Simulation summary

crystal	space group	case	method	remark	result	measured
Pt2HgSe3	P-3m1	neutral Se vacancy, 36-atom cell	r²SCAN	-	N(E) within ~0.4 eV of EF 0.208 states/eV per atom	-
Pt2GeSi	Pmc21	-	PET-OMAD-S (machine-learned potential)	without LO-TO splitting	top zone-centre optical mode 380 1/cm	-
Li4NaAg3S4	P-43m	-	PBE	-	average volume per atom 18.5 Å³/atom	-
B1 RbH	-	-	PET-MAD-S 1.6+D3(BJ) (machine-learned potential)	-	average volume per atom 26.0 Å³/atom	volume = 27.50 Å³/atom (diffraction)
In2Ga4Al6As3P9	P1	-	PBEsol	-	reciprocal of the direction-averaged inverse hole effective mass 0.234 m₀; energy relative to the composition-weighted average of InGa2Al3As6 and InGa2Al3P6 in their P1 forms 4.221 meV/atom	-
GaAlO3	R3c, #161	substitutional Si impurity at the Al site (SiAl), 1 out of 8	PBEsol	-	theoretical largest energy gap near the Fermi level 3.596 eV; theoretical occupied-unoccupied gap 0.000 eV	GaAlO3 (alloy, R-3c): band gap = 6.45 eV (film, XPS energy-loss onset)
HgAlInTe4	C2, #5	-	MACE-MPA-0+D3(BJ) (machine-learned potential)	-	energy relative to the composition-weighted average of HgAl2Te4 and HgIn2Te4 in their I-4 forms -6.947 meV/atom	-
SnPbGe2Se4	P4/mmm, #123	-	PBEsol	doubtful: the cell and its end members may not have kept one structure	energy relative to the composition-weighted average of SnPb3Se4 and SnGe3Se4 in their Pm-3m forms 39.78 meV/atom	-